Computed values

crystal & symmetry & system & method & remark & volume [Å³/atom] & observed \\
\hline
ZnHg$_{2}$SSe$_{2}$ & P3m1, trigonal & under 6 GPa & LDA & - & 18.7 & - \\
Mg$_{4}$InSe$_{5}$ & I4/mmm, tetragonal & - & PET-OMAD-S (machine-learned potential) & - & 21.2 & - \\
Ta$_{5}$Ru & C2/m, monoclinic & biaxially strained by -0.5% in the (001) plane & PBEsol & - & 16.7 & - \\
Au$_{6}$InSb & Pmm2, orthorhombic & - & PET-MAD-S 1.6 (machine-learned potential) & doubtful: it relaxed to a cell whose proportions differ from the given one's by over 8% & 19.2 & - \\
RhCu5 & R32 & - & r²SCAN+rVV10 & - & 11.8 & - \\
L21 Co$_{2}$FeAl & - & - & r2SCAN & - & 11.3 & - \\
Hg$_{2}$SSe & R3m, rhombohedral & ordered R3m structure with 12% unlike-atom pairs & PET-OMat-S (machine-learned potential) & - & 28.9 & - \\
V$_{4}$Pt$_{5}$Pd & P4/mmm, tetragonal & - & PET-MAD-S 1.6 (machine-learned potential) & - & 14.2 & - \\
Cu$_{2}$ZnO$_{3}$ & P$\bar{3}$m1, trigonal & - & PBEsol & - & 9.4 & - \\
BaFe$_{3}$O$_{4}$ & Cmmm, orthorhombic & - & PBEsol & - & 14.6 & - \\
Sr3Ga2Cu2O5Se2 & I4/mmm & - & r2SCAN & - & 15.0 & - \\
Ni$_{2}$FeGaN & P4/mmm, tetragonal & - & PBEsol & - & 10.4 & - \\
C26H16O2 & P21/c & at 1 GPa & HSE06+D3 & - & 9.2 & C26H16O2 (P21/c) at ambient pressure: volume = 10.26 Å³/atom (296 K, diffraction) \\
β-diniobium carbide & P$\bar{3}$1m, trigonal & -1% strain applied along the [11$\bar{2}$0] axis & PBEsol & - & 13.7 & - \\
indium monotelluride & Fm$\bar{3}$m, cubic & - & r²SCAN-L & - & 30.7 & volume = 29.22 Å³/atom (diffraction) \\
CaBi$_{2}$HfO$_{6}$ & P$\bar{6}$m2, hexagonal & - & PBEsol & - & 15.4 & - \\